[GFN1-xTB (tight binding)] ordered WS1.25Se0.75 (Pm), Pm order with 35% unlike pairs: mean atomic volume = 17.7 Å³ per atom
[DFT (PBEsol)] TiW (Pm-3m), -0.5% biaxial strain in the (001) plane (remark: without LO-TO splitting): maximum zone-center phonon frequency (no LO-TO splitting) = 251 cm⁻¹
[DFT (PBEsol)] beta-gallium(III) oxide (C2/m), -1.5% biaxial strain in the (010) plane: longest Ga–neighbour distance in the first coordination sphere = 2.076 Å, lattice strain perpendicular to the (010) planes = 0.948 %
[DFT (PBE)] MoCoSi (P-62m), -1.5% uniaxial strain along [11-20]: average transverse strain = 0.491 %
[DFT-LDA] Hf2AgIn (P4mm) (remark: without LO-TO splitting): maximum zone-center phonon frequency (no LO-TO splitting) = 161 cm⁻¹
[rVV10] SrGeMoO6 (P312): electron band mass = 0.76 m_e
[GFN1-xTB (tight binding)] γ-copper iodide (F-43m): Hill shear modulus = 16.97 GPa, Hill Young's modulus E_H = 46.02 GPa, stiffness matrix element C11 = 66.52 GPa, stiffness matrix element C12 = 46.50 GPa, stiffness matrix element C44 = 24.17 GPa; vs experimental value: C11 = 45.1 GPa (sphalerite), C12 = 30.7 GPa (sphalerite), C44 = 18.2 GPa (sphalerite)
[HSEsol] chromium sulfur bromide (Pmmn), at 6 GPa: maximum local spin moment = 3.057 Bohr magnetons; vs experimental value: CrSBr (Pmmn): ordered moment = 3.09 μB (for Cr, at 1.8 K, by neutron diffraction, on a powder)
[DFT (PBE)] ordered Sr2Hg0.5Cd0.5Ge (R-3m): calculated E_gap = 0.00 eV
[DFT (PBE)] Ni4SiHf3 (Pm): D(E) averaged from about 0.2 eV below to about 0.2 eV above E_F = 0.585 states/eV per atom
[SevenNet-0 (machine-learned potential)] In3PAsBi (Pm), -1.6% biaxial strain in the (001) plane: mean atomic volume = 31.2 Å³ per atom
[DFT-LDA] hexagonal sodium phosphide (P63/mmc): mean atomic volume = 22.0 Å³ per atom; vs experimental value: volume = 23.32 Å³/atom (165 K, diffraction)
[PBE0@PBE] ordered In0.5Ga0.5Se, isolated sheet (remark: doubtful): E_vac − E_VBM = 6.65 eV
[PBEsol+D3] SrMg2Al (P4/mmm): D(E) averaged from about 0.2 eV below to about 0.2 eV above E_F = 0.633 states/eV per atom
[r2SCAN meta-GGA] K3NaCuCl6 (R-3m) (remark: doubtful: the average over energy may be far from the value at the Fermi level itself, and can even change the other way): spin polarisation in the vicinity of the Fermi level = -96.47 %
[DFT (PBE)] ordered Sn0.5Ge0.5Se2, isolated sheet: average two-dimensional elastic modulus E_2D = 60.00 N/m
[HSE06 hybrid DFT] PbSrTiZrO6 (F-43m), on the lattice of BaSrTiZrO6: calculated direct band gap = 3.947 eV
[MACE-MPA-0 (machine-learned potential)] zinc-blende AlAs (F-43m), -1% biaxial strain in the (001) plane: mean atomic volume = 23.2 Å³ per atom; vs experimental value: unstrained AlAs (F-43m): volume = 22.67 Å³/atom (diffraction)
[r2SCAN meta-GGA] iron(II) disulfide (Pnnm), on the lattice of FeSe2: Hill shear modulus = 72.65 GPa, Hill Young's modulus E_H = 147.7 GPa, ν (Hill average) = 0.016, v_L (polycrystal) = 6.051 km s⁻¹, polycrystalline transverse sound velocity = 4.242 km s⁻¹; vs experimental value: unstrained FeS2 (pyrite, Pa-3): shear modulus = 125.8 GPa (isotropic mean value for mineral), Young's modulus = 286.8 GPa (298 K, average value), Poisson's ratio = 0.15 (isotropic polycrystalline average), longitudinal speed of sound = 8000 m/s (average P-wave velocity of mineral), transverse speed of sound = 5.05 km/s (mean value for mineral)
[DFT (PBEsol)] InAlO3 (Pm-3m), at 6 GPa: mean atomic volume = 9.7 Å³ per atom
[DFT (PBEsol)] rhombohedral indium(III) oxide, +2% biaxial strain in the (0001) plane, other dimensions held: mean distance to the closest neighbouring atom = 2.162 Å, min. In–1NN distance = 2.162 Å, longest In–neighbour distance in the first coordination sphere = 2.283 Å
[HSE06@PBE] ordered YIn0.5Ga0.5O3 (P-6m2), at 8 GPa: calculated E_gap = 4.18 eV
[DFT (PBEsol)] zinc-blende beryllium selenide (remark: without LO-TO splitting): maximum zone-center phonon frequency (no LO-TO splitting) = 509 cm⁻¹; vs experimental value: BeSe (F-43m): highest zone-centre phonon = 501 cm⁻¹ (film, Raman scattering)
[DFT (PBEsol)] Co9Cu5 (P3m1), -1.6% biaxial strain in the (0001) plane: D(E) averaged from about 0.4 eV below to about 0.4 eV above E_F = 0.879 states/eV per atom, spin polarisation in the vicinity of the Fermi level = -52.09 %, maximum local spin moment = 1.630 Bohr magnetons, energy relative to the unstrained structure = 8.593 meV/atom, mean in-plane stress (negative in compression) = -8.185 GPa
[r2SCAN meta-GGA] η2-AlCu: D(E) averaged from about 0.2 eV below to about 0.2 eV above E_F = 0.192 states/eV per atom
[DFT-LDA] ordered ZrS0.25Se1.5Te0.25 (P3m1), +0.5% biaxial strain in the (0001) plane: D(E) averaged from about 0.4 eV below to about 0.4 eV above E_F = 0.176 states/eV per atom
[DFT (PBEsol)] cadmium(II) oxide, isolated sheet, on the lattice of SnO: E_vac − E_VBM = 5.40 eV
[vdW-DF-cx] MgCuO2 (P-6m2): E_f = -1.71 eV atom⁻¹
[revPBE] NiSnO2Cl2, isolated sheet: maximum local spin moment = 1.563 Bohr magnetons
[DFT (PBE)] zinc-blende cadmium sulphide, +0.75% uniaxial strain along [111]: mean atomic volume = 26.0 Å³ per atom; vs experimental value: unstrained CdS (F-43m): volume = 24.81 Å³/atom (diffraction)
[DFT (PBE)] tiemannite (mercuric selenide) (remark: doubtful): mean atomic volume = 30.7 Å³ per atom; vs experimental value: volume = 28.07 Å³/atom (diffraction)
[PBE+D3(BJ)] ordered GaTe0.75Se0.25 (P3m1): frequency of the lowest Γ-point optical mode (negative values denote imaginary frequencies) = 19.02 cm⁻¹